{"compound": "TiVO4", "space_group": "Pmc21", "system": "neutral vacant Ti site (Va_Ti), 24-atom cell", "method": "r2SCAN meta-GGA", "remark": "doubtful", "maximum local spin moment [μB]": 0.000}
{"compound": "TaCo8", "space_group": "I4/mmm", "system": "neutral vacant Co site (Va_Co) (next to 10 Co and 2 Ta), 27-atom cell", "method": "r2SCAN+rVV10", "D(E) averaged from about 0.4 eV below to about 0.4 eV above EF [states/eV per atom]": 0.816, "spin polarisation of the electronic states near the Fermi level [%]": -57.50, "M_tot per cell [μB]": 34.31, "maximum local spin moment [μB]": 1.763}
{"compound": "Ba2NiSbO6", "space_group": "Fm-3m", "system": "Si-on-Sb substitution (Si_Sb), 1 in 4", "method": "HSE06 hybrid DFT", "remark": "doubtful: it includes the strain energy of another functional's geometry", "energy of substitution [eV]": -0.99}
{"compound": "VPt3", "space_group": "P63/mmc", "method": "MEAM (force field)", "cell volume per atom [A^3/atom]": 14.5, "measured": "VPt3 (Pm-3m): volume 14.49 Å³/atom (diffraction)"}
{"compound": "Ag2IrF6", "space_group": "P-31m", "system": "neutral vacant F site (Va_F), 27-atom cell", "method": "HISS", "M_tot per cell [μB]": 2, "maximum local spin moment [μB]": 0.661}
{"compound": "MgSc3N", "space_group": "P1", "system": "O-on-N substitution (O_N) (site 2 of 2), 1 in 6", "method": "HSEsol", "D(E) averaged from about 0.4 eV below to about 0.4 eV above EF [states/eV per atom]": 0.588}
{"compound": "ScAg2Zn", "space_group": "Cmcm", "system": "(001) surface, 9.2 Å film", "method": "GGA-PBEsol", "D(E) averaged from about 0.2 eV below to about 0.2 eV above EF [states/eV per atom]": 0.745}
{"compound": "In2Ge", "space_group": "Fm-3m", "system": "(110) surface, 9.5 Å film", "method": "r2SCAN meta-GGA", "average nearest-neighbor distance ⟨dNN⟩ [Å]": 2.910, "film thickness (nucleus to nucleus) [Å]": 7.455, "shortest interatomic distance [Å]": 2.854}
{"compound": "YZrSe3", "space_group": "P-1", "system": "neutral Y vacancy, 30-atom cell, from the pure elements", "method": "HSE06 hybrid DFT", "remark": "doubtful: it includes the strain energy of another functional's geometry", "formation energy E_f [eV]": 3.11}
{"compound": "In2Se", "system": "(001) film, about 9 Å thick, with Li for the outermost In", "method": "HSE12s", "WF [eV]": 2.53}
{"compound": "ScZr3Cu4", "space_group": "P4/mmm", "system": "(110) surface, 11.3 Å film", "method": "optB88-vdW", "WF [eV]": 3.86}
{"compound": "RbAlO2", "space_group": "I-42d", "system": "(110) surface, 4.0 Å film", "method": "r2SCAN meta-GGA", "γ_surf [J/m²]": 1.22}
{"compound": "BaZnO2", "space_group": "Pna21", "system": "(100) surface, 6.3 Å film", "method": "DFT-LDA", "remark": "doubtful: it includes the strain energy of another functional's geometry", "γ_surf [J/m²]": 0.63}
{"compound": "A15 Mo3Ge", "space_group": "Pm-3n", "method": "vdW-DF-cx", "D(E) averaged from about 0.4 eV below to about 0.4 eV above EF [states/eV per atom]": 0.496}
{"compound": "Ga2S2Te", "space_group": "I41md", "system": "Be-on-Ga substitution (Be_Ga), 1 in 16", "method": "r2SCAN meta-GGA", "cell length a [Å]": 7.106, "c lattice constant [Å]": 10.21, "mean dopant-site bond length (CN = 4) [Å]": 2.228, "ΔV_atom/V_atom [%]": -1.164}
{"compound": "LiCdHgGaTe4", "space_group": "I-4", "method": "r2SCAN meta-GGA", "E_f [eV per atom]": -0.56}
{"compound": "RbCuMnTe2", "space_group": "Imm2", "method": "DD-RSH-CAM", "theoretical largest energy gap near the Fermi level [eV]": 2.951, "theoretical gap between the highest occupied and lowest unoccupied levels [eV]": 2.951, "maximum local spin moment [μB]": 4.548}
{"compound": "Cu3PS4", "space_group": "I-42m", "method": "GGA-PBEsol", "median photon energy hν for optical transitions [eV]": 3.799}
{"compound": "ScOsGe", "space_group": "P-62m", "system": "(10-10) surface, 12.0 Å film", "method": "HSEsol", "remark": "doubtful", "WF [eV]": 4.26}
{"compound": "MgPb2Sn2Se5", "space_group": "Imm2", "system": "(100) surface, 8.3 Å film", "method": "HSE06 hybrid DFT", "theoretical direct gap Eg,dir [eV]": 1.572}
{"compound": "Ta2Nb2Mn", "space_group": "I4/mmm", "method": "r2SCAN meta-GGA", "cell length a [Å]": 3.173, "c lattice constant [Å]": 16.32}
{"compound": "MnRh5", "space_group": "P4/mmm", "system": "neutral vacant Mn site (Va_Mn), 48-atom cell, Mn-rich", "method": "GGA-PBEsol", "formation energy E_f [eV]": 2.61}
{"compound": "InSiTe3", "system": "neutral vacant Te site (Va_Te) in a sheet, 30-atom cell", "method": "GGA-PBEsol", "remark": "doubtful", "CBM depth below vacuum [eV]": 4.36}
{"compound": "M-type LuTaO4", "system": "Mn-on-Lu substitution (Mn_Lu), 1 in 4", "method": "BLYP", "remark": "doubtful: it includes the strain energy of another functional's geometry", "energy of substitution [eV]": 6.40}